DFT results

With MACE-MPA-0 (machine-learned potential), we obtain for In$_{2}$PAs (Cm, #8) a volume per atom of 28 Å³ per atom.
With rev-vdW-DF2, we obtain for TaWS$_{3}$Se (P3m1, #156) a volume per atom of 19 Å³ per atom.
Calculations on FeB-type YNi (Pnma) with PET-OMat-S (machine-learned potential) yield a volume per atom of 20 Å³ per atom. When it is measured, the volume is 20.34 Å³/atom (diffraction).
Calculations on Sn$_{3}$Si$_{5}$ (Cm, #8) (external pressure of 8 GPa) with LDA yield a volume per atom of 22 Å³ per atom.
Calculations on HgZnS2 (P3m1) with SevenNet-l3i5 (machine-learned potential) yield a volume per atom of 24 Å³ per atom.
With SevenNet-l3i5 (machine-learned potential), we obtain for AgGaOS (P3m1, #156) a volume per atom of 17 Å³ per atom.
Calculations on TiNb$_{3}$Ru$_{8}$Al$_{4}$ (R$\bar{3}$m, #166) with MS2 yield a volume per atom of 14 Å³ per atom.
With PBE, we obtain for WSiC$_{2}$ (P$\bar{4}$m2, #115) a volume per atom of 12 Å³ per atom.